| Formula | Symmetry | Case | expt. | Theory | Remark | Result |
|---|---|---|---|---|---|---|
| orthorhombic In2B3P5 | Imm2, No. 44 | - | - | PET-OMAD-S (machine-learned potential) | without LO-TO splitting | highest phonon wavenumber at q = 0 (without LO–TO splitting) 725 cm⁻¹ |
| L10 VPt | - | -2% uniaxial strain along [001] | - | r2SCAN | - | average transverse strain 0.499 % |
| monoclinic ordered Si0.5Ge0.5S | Cm, No. 8 | - | - | r2SCAN+D3(BJ) | - | volume per atom 22.9 Å3/atom |
| rhombohedral AlBN2 | R3m, No. 160 | at 1.5 GPa | - | B1WC | - | calculated direct gap Eg,dir 5.281 eV |
| hexagonal SrAgSi | P6_3/mmc, No. 194 | - | - | r2SCAN | - | formation energy per atom -0.36 eV atom⁻¹ |
| A15 V3Ir | - | - | - | PBEsol | doubtful: the differences between the cells may be largely numerical noise or rounding; without LO-TO splitting | highest phonon wavenumber at q = 0 (without LO–TO splitting) 334 cm⁻¹ |
| rhombohedral ZrNBr | R-3m, No. 166 | - | ZrNBr (Pmmn): volume 21.37 Å³/atom (diffraction) | SCAN+rVV10 | - | volume per atom 18.7 Å3/atom |
| monoclinic Ag3Al2GaSe6 | C2, No. 5 | - | - | rSCAN | - | orientationally averaged effective hole mass (harmonic average) 0.326 m0 |
| monoclinic TiAg2In | P2/m, No. 10 | - | - | r2SCAN | - | volume per atom 18.4 Å3/atom |
| trigonal Hf3S4Te2 | P3m1, No. 156 | - | - | rVV10 | - | second-order elastic constant C33 41.37 GPa; second-order elastic constant C44 9.79 GPa; Poisson's ratio (Voigt–Reuss–Hill average) 0.245 |
| tetragonal ordered HgS0.4Se0.6 | I-4m2, No. 119 | - | - | PBEsol | - | second-order elastic constant C44 21.59 GPa; Poisson's ratio (Voigt–Reuss–Hill average) 0.378; speed of sound (longitudinal, polycrystalline) 3.063 km s⁻¹; isotropic aggregate VS 1.356 km s⁻¹; θD^el 151.1 K |
| monoclinic wolframite-type CuWO4 | P2/c, No. 13 | +3% biaxial strain in the (010) plane, other dimensions held | - | HSE06 | not the ground state | total magnetic moment per atom 0.17 Bohr magnetons per atom |
| monoclinic MgBe2SeS2 | Cc, No. 9 | +2.4% uniaxial strain along [001], other dimensions held | - | SG4 | - | softest optical mode frequency at q = 0 (negative if unstable) 86.56 cm⁻¹ |
| L12 FePd3 | Pm-3m, No. 221 | at 7.5 GPa | - | MEAM (force field) | without LO-TO splitting | highest phonon wavenumber at q = 0 (without LO–TO splitting) 219 cm⁻¹ |
| cubic W2Rh | Fd-3m, No. 227 | - | - | HSE06 | - | softest optical mode frequency at q = 0 (negative if unstable) 53.87 cm⁻¹ |
| monoclinic CsK2In2I5 | C2/m, No. 12 | - | - | PBEsol | - | ε∞ (isotropic average) 4.285; static refractive index n(0) averaged over directions 2.070 |
| tetragonal PtAl4Si | P4/mmm, No. 123 | - | - | HSE06 | - | density of states N(E) averaged over approximately EF ± 0.2 eV 0.203 states/eV per atom; modulus of rigidity (Hill average) 61.21 GPa; Hill-averaged Young's modulus 155.5 GPa; second-order elastic constant C11 192.0 GPa; second-order elastic constant C12 74.49 GPa; second-order elastic constant C13 79.85 GPa |
| Zr2Zn | P63/mmc | - | - | HSE06 | - | density of states N(E) averaged over approximately EF ± 0.2 eV 1.004 states/eV per atom |
| orthorhombic TiCoCuAl | Pmm2, No. 25 | - | - | SOGGA | - | density of states N(E) averaged over approximately EF ± 0.2 eV 0.738 states/eV per atom; average vF 3.180 10⁵ m/s |
| hexagonal MgTi2B6 | P6/mmm, No. 191 | on the lattice of MgSc2B6 | - | r2SCAN | - | density of states N(E) averaged over approximately EF ± 0.2 eV 0.245 states/eV per atom |
| hexagonal FrScS2 | P6_3/mmc, No. 194 | - | - | PBEsol | without LO-TO splitting | highest phonon wavenumber at q = 0 (without LO–TO splitting) 350 cm⁻¹ |
| hexagonal SrPtAl | P-62m, No. 189 | - | - | HSE06 | - | softest optical mode frequency at q = 0 (negative if unstable) 45.63 cm⁻¹ |
| monoclinic Ta2GaB | Cm, No. 8 | - | - | PBEsol | - | volume per atom 14.7 Å3/atom |
| trigonal CsInMo2O8 | P-3m1, No. 164 | on the lattice of RbInMo2O8 | - | HSE06 | - | average nearest-neighbor distance ⟨dNN⟩ 1.889 Å; average of the 20 shortest interatomic distances from the Cs site 3.547 Å |
| gamma-InSe | R3m | +1.5% shear strain between [1-100] and [0001] | - | rVV10 | - | softest optical mode frequency at q = 0 (negative if unstable) 37.12 cm⁻¹ |
| V8Ir | I4/mmm | - | - | MACE-MPA-0 (machine-learned potential) | - | volume per atom 13.5 Å3/atom |
| PdIr2Si2 | P-3m1 | - | - | LDA | - | formation energy per atom -0.56 eV atom⁻¹ |
| NiPtAl2 | I-4m2 | - | - | PBEsol | - | calculated energy band gap 0.00 eV |
| rhombohedral ordered Mg0.4Zn0.6S0.2Se0.8 | R3m, No. 160 | +1.6% biaxial strain in the (10-10) plane, other dimensions held | - | HSE06 | - | softest optical mode frequency at q = 0 (negative if unstable) 38.34 cm⁻¹ |
| trigonal Li3Hf2ZrSe6 | P-31m, No. 162 | - | - | r2SCAN | - | calculated density 6.534 g cm⁻³; average nearest-neighbor distance ⟨dNN⟩ 2.709 Å; lattice parameter along the a axis 6.456 Å; unit-cell parameter c 6.638 Å; average bond length from Zr to its 6 closest atoms 2.730 Å; average bond length from Hf to its 6 closest atoms 2.701 Å |
| rhombohedral Al5N2As2Sb | R3m, No. 160 | - | - | HISS+SOC | - | calculated energy band gap 0.00 eV |
| Ba2Zn4Bi3P | C222 | +3% biaxial strain in the (001) plane | - | PET-MAD-S 1.6 (machine-learned potential) | doubtful: it relaxed to a cell whose proportions differ from the given one's by over 8%; without LO-TO splitting | highest phonon wavenumber at q = 0 (without LO–TO splitting) 196 cm⁻¹ |